Simulation summary

AlGdO3 [R-3c] / rigid-ion Morse (force field) / volume 10.7 A^3/atom [lab value: AlGdO3 (Pnma): volume 10.38 Å³/atom (295 K, diffraction)]
ordered In0.5Ga0.5P0.25As0.75 [P3m1] / r2SCAN / volume 24.9 A^3/atom
BaSr [Cmmm] / PBEsol / volume 54.5 A^3/atom
monoclinic NbAlO4, (001) biaxial strain, ε = -2% / PET-MAD-S 1.6+D3(BJ) (machine-learned potential) / volume 11.4 A^3/atom